With MACE-MPA-0+D3(BJ) (machine-learned potential), we obtain for GaAl3N4 (space group Pm) (+1% biaxial strain in the (010) plane) a V/N of 11 Å³/atom.
Calculations on TaGeSi (space group P3₂12, No. 153) (+2% biaxial strain in the (11-20) plane) with DFT-PBEsol yield a V/N of 16 Å³/atom.
With r2SCAN+D3(BJ), we obtain for TaSe₂ (tantalum diselenide) (space group P6₃/mmc, No. 194) a V/N of 22 Å³/atom. Experimentally, it has a volume of 21.58 Å³/atom (diffraction).
With PW91, we obtain for beta-TiPt a V/N of 16 Å³/atom. Measurements on it find a volume of 16.26 Å³/atom (diffraction).
With DFT-PBEsol, we obtain for Hf2VN3 (space group P2/m) (-1.2% biaxial strain in the (001) plane) a V/N of 10 Å³/atom.
Calculations on LaLuAl2O6 (space group P-3m1) with PET-OMat-S+D3(BJ) (machine-learned potential) yield a V/N of 12 Å³/atom.
With MACE-MPA-0 (machine-learned potential), we obtain for KFe₂As₂ (space group I4/mmm, No. 139) a V/N of 19 Å³/atom.
Calculations on Mg₃CdZn₂O₆ (space group Cm, No. 8) (+2.4% biaxial strain in the (001) plane) with MACE-MPA-0 (machine-learned potential) yield a V/N of 13 Å³/atom.